Task: estimate the DFT (r2SCAN) result for rutile magnesium fluoride.
Answer: polycrystalline shear modulus in the Voigt-Reuss-Hill approximation 56.94 GPa, E_VRH 145.6 GPa, C11 150.1 GPa, C12 100.7 GPa and C13 67.75 GPa
When it is measured, the shear modulus is 53.9 GPa, the Young's modulus is 140 GPa (single crystal), the C11 is 138 GPa (single crystal), the C12 is 90 GPa (298 K, ultrasonic pulse superposition) and the C13 is 61.5 GPa (tetragonal, single crystal, 298 K).